Calculated properties

| crystal | symmetry | case | theory | remark | net magnetization [μB per atom] | experiment |
|---|---|---|---|---|---|---|
| FeTl₁₂ intermetallic | Im-3 | - | PBEsol | - | 0.2 | - |
| Ti₂Hf₂O₇ (titanium hafnium oxide) | C2/m | - | HSE06 | - | 0.2 | - |
| CrPt₅ intermetallic | Pm | ε_[010] = +1.2%, uniaxial | HSE06 | - | 0.0 | - |
| V4CuTe8 | F-43m | - | HSE06 | - | 0.5 | - |
| NbFe₃Te₄ (niobium iron telluride) | P-43m | - | HSE06 | - | 1.1 | - |
| Ag₂CoSnS₄ (silver cobalt tin sulfide) | I-4 | (001)-plane biaxial strain: +0.5% | r2SCAN | - | 0.0 | - |
| CrFeRhGe (chromium iron rhodium germanide) | F-43m | - | PBEsol | - | 0.8 | CrFeRhGe (alloy, Fm-3m): saturation moment per atom = 0.725 μB (3 K, saturation magnetisation from M-H curve) |
| CaCePd₂As₂ (calcium cerium palladium arsenide) | Pmma | - | PBEsol | - | 0.0 | - |
| ordered K₀.₅Rb₀.₅UO₃ | Fm-3m | ε_[111] = +1%, uniaxial | PBEsol | - | 0.2 | - |
| LaMn2GeSi | I4mm | spins alternating (001) planes | PBEsol+SOC | - | 0.0 | - |
| AgTlCoCl₄ (silver thallium cobalt chloride) | I-4 | uud state | PBEsol+U | - | 0.1 | - |
| V₃Se₄ (vanadium selenide) | P-1 | - | r2SCAN | doubtful: it relaxed to a cell whose proportions differ from the given one's by over 8% | 0.6 | - |